wurtzite-derived ZnSiN₂
functional: r2SCAN+rVV10
theoretical energy gap: 3.90 eV

Al2TeSe2 in I41md
functional: HSE
theoretical energy gap: 3.29 eV

monoclinic MgSbF₅ in #14
functional: HSE
theoretical energy gap: 5.60 eV

BaMg2Cl6 in P-31m
functional: r²SCAN
theoretical energy gap: 6.24 eV

Gd₃Al₅O₁₂ garnet
functional: r²SCAN
theoretical energy gap: 4.81 eV
observed: optical gap = 5.87 eV (garnet, UV/vis absorption)

cubic Sc₃In₅O₁₂ in #230
functional: G0W0 with spin-orbit coupling
theoretical energy gap: 3.58 eV

L10 CrPt in P4/mmm
functional: r2SCAN+rVV10
theoretical energy gap: 0.00 eV

tetragonal SrTi₄O₉ in #85
functional: HSE
theoretical energy gap: 4.69 eV

monoclinic K₂ZrTe₃ in #14
functional: HSE
theoretical energy gap: 0.72 eV

trigonal Y₂O₂S
functional: r2SCAN0
theoretical energy gap: 5.10 eV
observed: band gap = 4.8 eV

In2AlN3 in Cmc21
functional: DD-RSH-CAM with spin-orbit coupling
theoretical energy gap: 2.31 eV

pyrite-type MgSe₂
functional: G0W0 with spin-orbit coupling
theoretical energy gap: 3.23 eV